First-principles data

2H-tin(IV) sulfide (P-3m1); LDA; mean atomic volume 21.9 Å3/atom
AlGa4PAs4 (Cm); GFN1-xTB (tight binding); mean atomic volume 23.2 Å3/atom
orthorhombic ZGP (Pna21); PBE+D3; mean atomic volume 20.4 Å3/atom [measured: ZnGeP2 (I-42d): volume 20.05 Å³/atom (diffraction)]
BiSbS3 (R3m), -1.5% uniaxial strain along [1-100]; PBE+D3(BJ); mean atomic volume 24.3 Å3/atom